| formula | symmetry | system | functional | remark | result | measured |
|---|---|---|---|---|---|---|
| ScB2N3 | P63/m | - | vdW-DF3-opt2 | - | harmonic average of the effective mass of holes over crystal directions 1.098 m0 | - |
| In5Ga2NSb6 | R3m | - | GGA-PBEsol | - | average volume per atom 30 Å³/atom | - |
| MgCdHg4Se2Te4 | C2 | - | GW (G0W0@PBEsol) | - | calculated Eg (direct) 2.076 eV | - |
| Zr2Si | P63/mmc | - | r2SCAN meta-GGA | - | E_form -0.6 eV atom⁻¹ | Zr2Si (CuAl2 type, I4/mcm): formation enthalpy = -50 kcal/mol, or -0.723 eV/atom (298 K) |
| TiMnRh2 | P4/mmm | - | WC | not the ground state | D(E) averaged from about 0.2 eV below to about 0.2 eV above EF 0.820 states/eV per atom; mean Fermi speed 3.419 10⁵ m/s; near-EF spin polarization 5.49 %; maximum atom-resolved spin moment 3.291 μ_B; MCA energy (positive for easy-axis anisotropy) 0.007 meV atom⁻¹; magnetocrystalline anisotropy energy per unit volume (positive values favor an easy axis) 0.085 MJ/m³ | - |
| B2S2O9 | C2 | +0.5% biaxial strain in the (001) plane | r2SCAN+D3(BJ) | - | electron band mass 0.64 m0 | - |
| W4ReMo3Sn4 | Amm2 | +1.5% biaxial strain in the (100) plane | HSE06 hybrid DFT | - | D(E) averaged from about 0.4 eV below to about 0.4 eV above EF 0.321 states/eV per atom; strain-induced change in total energy 9.010 meV atom⁻¹; mean biaxial stress (tension positive) 5.045 GPa | - |
| Pd5Cu | P-62m | - | GGA-PBEsol | - | single-crystal elastic constant C33 299.4 GPa; single-crystal elastic constant C44 40.67 GPa; VRH Poisson's ratio 0.386; polycrystalline longitudinal sound velocity 4.726 km s⁻¹; speed of sound (shear waves, polycrystal) 2.037 km s⁻¹; Debye temperature from elastic constants 283.3 K | - |
| urea phase IV (CH4N2O) | - | at 0.5 GPa | HISS | - | calculated Eg (direct) 7.979 eV; harmonic average of the effective mass of holes over crystal directions 3.093 m0 | - |
| Ca2InGaN2 | P4mm | - | r2SCAN meta-GGA | - | E_form -0.8 eV atom⁻¹ | - |
| Ca2HgO3 | P-3m1 | - | PBEsol+D3(BJ) | without LO-TO splitting | top zone-centre optical mode 487 cm-1 | - |
| CrSb2O6 | P42/mnm | - | PET-OMat-S (machine-learned potential) | - | single-crystal elastic constant C44 87.20 GPa; VRH Poisson's ratio 0.314; polycrystalline longitudinal sound velocity 6.518 km s⁻¹; speed of sound (shear waves, polycrystal) 3.394 km s⁻¹; Debye temperature from elastic constants 492.3 K | - |
| orthorhombic-I ZrO2 | Pbca | +1.6% biaxial strain in the (001) plane | r2SCANh | - | calculated Eg (direct) 5.153 eV | unstrained ZrO2 (monoclinic, P21/c): smallest direct gap = 5.3 eV (electron energy loss spectroscopy) |
| Ag2ZnSiS2Te2 | Pm | - | GGA-PBEsol | - | energy relative to the ordered Fmm2 structure 1.465 meV atom⁻¹ | - |
| Co3GaC | Pm-3m | - | MACE-MPA-0 (machine-learned potential) | - | polycrystalline longitudinal sound velocity 6.351 km s⁻¹; speed of sound (shear waves, polycrystal) 3.338 km s⁻¹; Debye temperature from elastic constants 508.8 K | - |
| Mg2Ga2S2Se3 | P-3m1 | - | DFT-LDA | - | K0 47 GPa | - |